First-principles data

palladium disulfide (PdS2) (No. 14) | r2SCAN+rVV10 | volume: 19 Å³ per atom [measured: PdS2 (Pbca): volume = 18.99 Å³/atom (diffraction)]
Y3InSbAsTe2 (R3m) | r²SCAN | volume: 30 Å³ per atom